Q: What does PBEsol give for Ta5W (P2/m)?
A: The average volume per atom is 17 A^3/atom.

Task: estimate the PBE result for AlAs2Ga3P2 (Cm) (-0.75% uniaxial strain along [001]).
Answer: length of lattice vector a 13.20 Å, b-axis length 3.986 Å, lattice constant c 6.834 Å, mass per unit volume 4.204 g/cm³, average distance from each atom to its closest neighbor 2.407 Å and d_min(Al–first shell) 2.387 Å

Task: estimate the PBE result for O4SiSn (Pnc2).
Answer: static dielectric constant κ 15

Task: estimate the PBE result for HfN4Si2 (R3m) (-1% biaxial strain in the (11-20) plane).
Answer: calculated E_g (direct) 2.495 eV

Q: What does PBE+D3(BJ) give for Ag2NPS4 (Cm) (+1.6% biaxial strain in the (001) plane)?
A: The average volume per atom is 19 A^3/atom.

In experiments on Fe2Si (P-3m1), a = 3.978, c = 5.069 Å (single crystal, single-crystal X-ray diffraction). In experiments on Fe2Si (phase not stated), the density is 7 g/cm³.
Task: estimate the PBE result for Fe2Si (P-3m1).
Answer: length of lattice vector a 3.926 Å, lattice constant c 4.834 Å, mass per unit volume 7.193 g/cm³ and average distance from each atom to its closest neighbor 2.384 Å

Experimentally, N5Nb4 (I4/m) has a volume of 11.28 Å³/atom (diffraction).
Q: What does PET-OMat-S (machine-learned potential) give for N5Nb4 (I4/m)?
A: The average volume per atom is 12 A^3/atom.

Q: What does PW91 give for a nanosheet of gallium(II) sulfide (+0.8% uniaxial strain along a shortest lattice vector)?
A: The ionization potential (IP) is 6.3 eV.

Q: What does MACE-MPA-0 (machine-learned potential) give for ZnNi2O4 (Fd-3m) (+2.4% biaxial strain in the (111) plane)?
A: The average volume per atom is 11 A^3/atom.

Task: estimate the PET-MAD-S 1.6 (machine-learned potential) result for Hg2S2SeZn (Cm).
Answer: G_H 18.63 GPa, Hill Young's modulus E_H 50.39 GPa, Poisson's ratio (Hill) 0.352, longitudinal sound velocity v_l (polycrystalline) 3.463 km s⁻¹, aggregate shear-wave velocity V_S 1.654 km s⁻¹ and Debye characteristic temperature from elastic data 190.0 K

Q: What does PBEsol give for strontium digallide (P6/mmm) (+1.6% uniaxial strain along [1-100], other dimensions held) (remark: without LO-TO splitting)?
A: The highest Γ-point phonon frequency is 221 cm-1.

Q: What does r2SCAN give for Ge6Mn3Nb3Y (P6mm) (remark: doubtful)?
A: The average volume per atom is 17 A^3/atom.

Task: estimate the PBEsol result for hafnium silicon selenide (P4/nmm) (+1% biaxial strain in the (001) plane) (remark: without LO-TO splitting).
Answer: highest Γ-point phonon frequency 336 cm-1

Task: estimate the r2SCAN+rVV10 result for Al2GaInN8Sc4 (P2/m) (-1% uniaxial strain along [010]).
Answer: electron band mass 0.31 mₑ

Q: What does LDA give for SeTe3VW (P3m1) (-1.2% biaxial strain in the (0001) plane)?
A: The calculated E_gap is 0.0 eV.

Q: What does r2SCAN+SOC give for TaNbC2 (C2/m) (R-3m order)?
A: The electronic density of states near the Fermi level (within about 0.4 eV) is 0.309 states/eV per atom.

Q: What does PBEsol give for Hf3N4Ti (C2/m) (-1.5% biaxial strain in the (010) plane)?
A: The electronic density of states near the Fermi level (within about 0.2 eV) is 0.361 states/eV per atom.

Q: What does HSE06@PBE give for I4S2Sb4SeTe (Pm)?
A: The calculated E_g (direct) is 1.648 eV.

Task: estimate the optB88-vdW result for N2NbTa (P3m1).
Answer: electronic density of states near the Fermi level (within about 0.2 eV) 0.248 states/eV per atom and average v_F 3.261 10⁵ m/s

Q: What does r2SCAN give for Ni4TiW (C2/m) (+2% biaxial strain in the (010) plane)?
A: The electronic density of states near the Fermi level (within about 0.2 eV) is 0.660 states/eV per atom.

Q: What does vdW-DF-C09 give for N5Sc3Y2 (R-3m)?
A: The formation energy per atom is -2.3 eV atom⁻¹.

Task: estimate the PBEsol result for NbSe8Ta2W (P-1).
Answer: electronic density of states near the Fermi level (within about 0.4 eV) 0.625 states/eV per atom

Q: What does PBEsol give for MgF2 (P3121) (remark: doubtful)?
A: The harmonic mean of the directional hole effective masses is 8.693 mₑ.

Q: What does LDA give for Cu3Ni3Sb2 (Pmm2)?
A: The average volume per atom is 13 A^3/atom.